We ran HSE06 hybrid DFT on IrNbSi (Pnma) (on the lattice of ZrIrSi) and found that its calculated electronic band gap is 0.00 eV. We ran MS0 on HfI2O (R3m) and found that its calculated electronic band gap is 1.38 eV. We ran DFT (PBEsol) on Co3NiSi4Ta2 (P-4m2) and found that its calculated electronic band gap is 0.00 eV. We ran DFT (PBEsol) on AcFeH6Li (P3m1) (-1.5% uniaxial strain along [0001], other dimensions held) and found that its calculated electronic band gap is 0.55 eV. We ran HSE06 hybrid DFT on SZn (P63mc) and found that its calculated electronic band gap is 3.33 eV. Experiment gives SZn (β (cubic)) a band gap of 3.6 eV (direct). When MgZnSiAl2 (I4mm) (+3% uniaxial strain along [110], other dimensions held) is calculated with r2SCAN+D4, the calculated electronic band gap is 0.00 eV. When Sc2TaCo (Imm2) (-1% biaxial strain in the (010) plane) is calculated with DFT-LDA, the calculated electronic band gap is 0.00 eV. We ran HSE12s on Mn5CoSn6 (Immm) and found that its calculated electronic band gap is 0.00 eV. We ran AM05 on RuAl2 (I4/mmm) (-2% uniaxial strain along [110]) and found that its calculated electronic band gap is 0.00 eV. Measurements on unstrained RuAl2 (Fddd) find a band gap of 0.3 eV (polycrystal, 95% dense, Arrhenius fit of resistivity above 500 K). When WCo4NiSi9 (R3m) is calculated with HISS, the calculated electronic band gap is 0.00 eV. We ran DFT (PBEsol) on AuCl4Rb (P21/c) and found that its calculated electronic band gap is 1.41 eV. When AuCl4Rb (layered ABX4 type, monoclinic, C2/c) is measured, the optical gap is 2.37 eV (powder absorption spectroscopy). When Rh3NiGa2 (P-3m1) (-3% uniaxial strain along [1-100]) is calculated with BEEF-vdW, the calculated electronic band gap is 0.00 eV. When LaO2TeY (I4mm) (-1.6% biaxial strain in the (001) plane) is calculated with HSE06 hybrid DFT, the calculated electronic band gap is 2.25 eV. We ran r2SCAN meta-GGA on CaIn2SiO6 (Cc) (at 8 GPa) and found that its calculated electronic band gap is 2.94 eV. When Ti4GaSiC2 (P-6m2) is calculated with AM05, the calculated electronic band gap is 0.00 eV. We ran HSE06 hybrid DFT on InSbSe (Cm) and found that its calculated electronic band gap is 1.50 eV.